{"formula": "HfZrAg", "sg": "I4mm", "case": "Ti substituting for Zr, 1 in 9", "xc": "PBEsol", "average DOS within approximately ±0.4 eV of the Fermi level [states/eV per atom]": 0.630}
{"formula": "orthorhombic RuB2", "case": "Be_Ru defect, 1 of 8 replaced", "xc": "LDA", "average DOS within approximately ±0.4 eV of the Fermi level [states/eV per atom]": 0.254}
{"formula": "LaCuCoP2", "sg": "No. 119", "xc": "HSE06", "average DOS within approximately ±0.4 eV of the Fermi level [states/eV per atom]": 0.292}
{"formula": "karelianite (V2O3)", "case": "Sb_V defect, 1 of 16 replaced", "xc": "PBEsol", "average DOS within approximately ±0.4 eV of the Fermi level [states/eV per atom]": 0.597, "spin polarization ratio near the Fermi energy [%]": 31.36, "total magnetic moment per cell [μ_B]": 17.17, "highest spin magnetic moment among all atomic sites [μ_B]": 1.134}
{"formula": "GdB4", "sg": "No. 127", "expt.": "ordered moment = 7.14 μB (single crystal, for Gd, low temperature, 11B-enriched, spherical neutron polarimetry)", "xc": "r2SCAN", "average DOS within approximately ±0.4 eV of the Fermi level [states/eV per atom]": 0.125, "spin polarization ratio near the Fermi energy [%]": -15.53, "highest spin magnetic moment among all atomic sites [μ_B]": 6.996}
{"formula": "YMnC2", "sg": "No. 194", "xc": "HISS", "average DOS within approximately ±0.4 eV of the Fermi level [states/eV per atom]": 0.181, "spin polarization ratio near the Fermi energy [%]": -30.31, "highest spin magnetic moment among all atomic sites [μ_B]": 3.658}
{"formula": "NiPt", "sg": "No. 12", "expt.": "Ni0.5Pt0.5 (alloy, Fm-3m): ordered moment = 0.28 μB (for Ni, magnetic diffuse neutron scattering)", "xc": "r2SCAN", "average DOS within approximately ±0.4 eV of the Fermi level [states/eV per atom]": 1.052, "spin polarization ratio near the Fermi energy [%]": -63.71, "highest spin magnetic moment among all atomic sites [μ_B]": 0.923}
{"formula": "Sc4IrCo2", "sg": "No. 166", "case": "Co_Ir^0 defect, 28-atom supercell", "xc": "LDA", "average DOS within approximately ±0.4 eV of the Fermi level [states/eV per atom]": 0.654}